With SevenNet-0 (machine-learned potential), we obtain for ordered Ti₀.₅Zr₀.₅O₂ in No. 166 (P = 6 GPa) a volume of 10.1 Å³ per atom.
Calculations on Ga3AlN4 in P-43m (+0.5% uniaxial strain along [111]) with rSCAN yield a computed band gap Eg of 2.78 eV. Measurements on Al0.25Ga0.75N (alloy) find an optical gap of 4.2 eV (film, nanostructure, 10 K, approximate absorption edge, waveguide layer in GaN quantum dot heterostructure, photoluminescence excitation).
With PBEsol, we obtain for ordered PbS₀.₂₅Se₀.₅Te₀.₂₅ in No. 8 (+0.75% (100) biaxial strain) a strain-induced change in total energy of 0.667 meV per atom and a mean in-plane stress σ∥ (positive = tensile) of 0.510 GPa.
Calculations on GeSi₂O₆ in No. 5 (+1.5% (010) biaxial strain) with PBE yield a volume of 14.0 Å³ per atom.
With PBE+U, we obtain for Sr2FeSbO6 in C2/m a formation energy of -2.53 eV per atom.
Calculations on TiSn2PtSe8 in C2/m with WC yield a volume of 25.1 Å³ per atom.
Calculations on SiGe in Cm (-2.4% uniaxial strain along [010]) with PBEsol yield a volume of 21.1 Å³ per atom.
Calculations on rhombohedral BaTiO3 in R3m with SevenNet-0+D3(BJ) (machine-learned potential) yield a volume of 13.1 Å³ per atom. As measured, it has a volume of 12.84 Å³/atom (diffraction).
Calculations on a 2D sheet of IrRuCl₆ with LDA (VWN) yield a computed band gap Eg of 0.00 eV.
Calculations on In₃Al₂BN₆ in No. 156 with PBE yield a harmonic average of the effective mass of holes over crystal directions of 0.339 m₀.
With PBE, we obtain for ordered GeS₀.₇₅Se₀.₂₅Te in No. 156 (in the unit cell of Sn₄S₃SeTe₄) (remark: doubtful: a control may not isolate what it is meant to, or may not be quite as described) an electronic DOS in a window of about ±0.4 eV centered on the Fermi energy of 0.699 states/eV per atom.
Calculations on ScAl₅N₆ in No. 12 (uniaxial strain ε = +1% along [010]) with PBEsol yield a volume of 8.9 Å³ per atom.
With PET-OMat-S (machine-learned potential), we obtain for Fe₇Co₄Ni₃ in No. 123 (P = 16 GPa) a volume of 10.3 Å³ per atom.
Calculations on MnPtCo2 in Cmm2 (on the lattice of MnFeCo2) with PBE yield a mean nearest-neighbour distance of 2.381 Å and a mean Pt-site bond distance (CN = 8) of 2.503 Å.
With PBE, we obtain for ScFe3Pt3P4 in Amm2 (no spin) a computed band gap Eg of 0.00 eV.
Calculations on ordered In₀.₈Ga₀.₂P₀.₆As₀.₄ in No. 160 with GFN1-xTB (tight binding) yield an isotropic shear modulus μ (Hill approximation) of 21.40 GPa, a Young's modulus E in the Hill approximation of 57.64 GPa, an elastic stiffness coefficient c11 of 91.60 GPa, an elastic stiffness coefficient c12 of 48.20 GPa, an elastic stiffness coefficient c13 of 43.90 GPa and an elastic stiffness coefficient c33 of 110.8 GPa.
Calculations on Ti₂NiSi₆ in No. 71 with MACE-MPA-0 (machine-learned potential) yield a frequency of the lowest Γ-point optical mode (negative values denote imaginary frequencies) of 64.01 cm^-1.
With r2SCAN, we obtain for AlFeO₃ in No. 161 (remark: not the ground state) a computed band gap Eg of 1.16 eV.
Calculations on WRu₂ in No. 227 with r2SCAN yield an electronic DOS in a window of about ±0.2 eV centered on the Fermi energy of 1.226 states/eV per atom.
With PBE, we obtain for Mg4AgBi2Sb3 in Pm a mean Ag-site bond distance (CN = 4) of 3.015 Å.
Calculations on Cs₂MnS₂ in No. 72 with LDA yield a net magnetic moment μ of 1.00 μ_B/atom.
Calculations on a 2D sheet of NiCl₂ with PBE+U yield a computed band gap Eg of 3.15 eV.
Calculations on ordered W₀.₅Mo₀.₅S₁.₂₅Se₀.₇₅ in No. 156 (+1.2% (0001) biaxial strain) with r²SCAN+D3(BJ) (remark: doubtful: the gap is so narrow that the bands may be crossed or inverted) yield a computed Eg^dir of 0.799 eV.
Calculations on Cd₃B₂Ge₃C₂ in No. 187 (P = 1.5 GPa) with PBEsol yield a volume of 15.1 Å³ per atom.
Calculations on YGaN₂ in No. 115 with MACE-MPA-0+D3(BJ) (machine-learned potential) yield a formation energy of -0.92 eV per atom.
Calculations on Ag2CO3 in P21/m with PBE yield a volume of 13.6 Å³ per atom. Measurements on it find a volume of 12.57 Å³/atom (diffraction).
With RPBE, we obtain for zincblende CdS (remark: without LO-TO splitting) a maximum zone-center phonon frequency (no LO-TO splitting) of 208 cm^-1. When CdS (F-43m) is measured, the highest zone-centre phonon is 246 cm⁻¹ (film, 4.1 nm, 100 K, in situ resonant Raman).
With PBE, we obtain for a 2D sheet of VTe₂ (in the unit cell of CrTe₂) a computed band gap Eg of 0.00 eV.
With MACE-MPA-0 (machine-learned potential), we obtain for CoNi₂Cu₃Sn₂ in No. 6 (uniaxial strain ε = -3% along [100]) a strain-induced change in total energy of 5.746 meV per atom and a stress along the uniaxial loading direction (positive for tension) of -4.597 GPa.
Calculations on ZrMoN₂ in No. 164 with PBE yield an electronic DOS in a window of about ±0.2 eV centered on the Fermi energy of 0.323 states/eV per atom and a Fermi-surface average of vF of 3.482 10⁵ m/s.
Calculations on a 2D sheet of ordered ReS₁.₅Se₀.₅ with PBE yield an electronic DOS in a window of about ±0.2 eV centered on the Fermi energy of 0.287 states/eV per atom and an average two-dimensional elastic modulus E2D of 99.50 N/m.
Calculations on a 2D sheet of CuGaSeTe with rSCAN yield an electronic DOS in a window of about ±0.2 eV centered on the Fermi energy of 0.501 states/eV per atom.